Computed values

1. Sr2LaTe3, (11-20) film, about 9 Å thick ({110} on the underlying cubic axes): r²SCAN work function 2.71 eV
2. Ta7Nb5 (space group Cmmm), Mo substituting for Nb (site 3 of 3), 1 in 10: HSE substitution energy E_sub -0.28 eV
3. hexagonal VNiGa(11-20) slab (space group P6_3/mmc), 8.2 Å slab: rMS-RPBEl (remark: doubtful: it includes the strain energy of another functional's geometry) surface energy γ 1.86 J/m2
4. tetragonal In4Sn2GaBi (space group P-4m2): PBEsol+D3 (remark: doubtful: it includes the strain energy of another functional's geometry) ΔH_f 0.02 eV atom⁻¹
5. rhombohedral rubidium hexafluororuthenate(V) (space group R-3m): HSE lattice constant a 7.849 Å, c 7.813 Å, theoretical density 3.591 g cm⁻³, average nearest-neighbor distance 2.003 Å, minimum distance between any two atoms 1.854 Å
6. Ag2Cu2O3 (space group Fddd), N substituting for O (next to 4 Cu), 1 in 12: GGA-PBEsol lattice constant a 8.295 Å, b 8.300 Å, c 10.54 Å, average distance from the dopant site to its 4 nearest neighbors 1.937 Å, relative change in volume per atom -0.406 %
7. triclinic Y5Ir2 (space group P-1), copper-on-iridium substitution, site fraction 1/8: HSE substitution energy E_sub 2.17 eV
8. triclinic La18Ir3Co2Ni (space group P-1): HSE theoretical E_g 0.00 eV
9. monoclinic hafnium disilicide (space group C2/c), gadolinium-on-hafnium substitution, site fraction 1/10: HSE DOS near E_F (about ±0.4 eV) 0.182 states/eV per atom, spin polarization near the Fermi level -0.48 %, total magnetization of the cell 7.041 μ_B, maximum local spin moment 7.078 μ_B
10. tetragonal Mg5AgIn4(110) slab (space group P4/mmm), 9.2 Å slab: r²SCAN surface energy γ 0.68 J/m2
11. orthorhombic CaPtGe(100) slab (space group Imm2), 10.8 Å slab: HSE DOS near E_F (about ±0.2 eV) 0.311 states/eV per atom
12. monoclinic InAlTe3(010) slab (space group P2_1/c), 12.2 Å slab: r²SCAN surface energy γ 0.19 J/m2
13. tetragonal CsCdAs(100) slab (space group P4/nmm), 13.8 Å slab: r²SCAN IP 2.90 eV
14. ZrPt8 (space group I4/mmm), (110) surface, 11.9 Å film: vdW-DF3-opt1 DOS near E_F (about ±0.2 eV) 1.028 states/eV per atom
15. RbLiCrO4 (space group P31c), neutral Rb vacancy, 42-atom cell, from the pure elements: HSE (remark: doubtful: it includes the strain energy of another functional's geometry) ΔE_f 6.20 eV
16. trigonal Sr6Pt2Pd(11-20) slab (space group P-31m), 11.0 Å slab: MACE-MPA-0 (machine-learned potential) surface energy γ 0.44 J/m2
17. hexagonal lanthanum bromide(0001) slab (space group P6_3/m), 6.7 Å slab: r²SCAN theoretical direct gap E_g,dir 3.112 eV; vs observed: bulk LaBr3 (P63/m): band gap 5.9 eV
18. chalcopyrite BeGeAs2: mBJ effective mass of electrons 0.35 m_0
19. WSi2C3 (space group I-4m2), (100) surface, 7.8 Å film: HSE (remark: doubtful) work function 4.95 eV
20. SnGePb5Si (space group P222): PET-OMAD-S (machine-learned potential) ΔH_f 0.30 eV atom⁻¹
21. monoclinic Ti2IrGe2(100) slab (space group C2/m), 8.7 Å slab: r²SCAN work function 4.39 eV
22. PtTa2S6 (space group C2/m), Sb substituting for S (site 2 of 3), 1 in 18: r2SCAN+D3(BJ) lattice constant a 12.36 Å, b 3.308 Å, c 10.16 Å, average distance from the dopant site to its 3 nearest neighbors 2.703 Å, relative change in volume per atom 4.715 %
23. orthorhombic CaNbO3(100) slab (space group Pnma), 11.3 Å slab: GGA-PBEsol theoretical E_g 0.00 eV
24. La5P4As, (001) thin film, parent-cubic {110} orientation, with a thickness of about 11 Å: HSE DOS near E_F (about ±0.2 eV) 0.194 states/eV per atom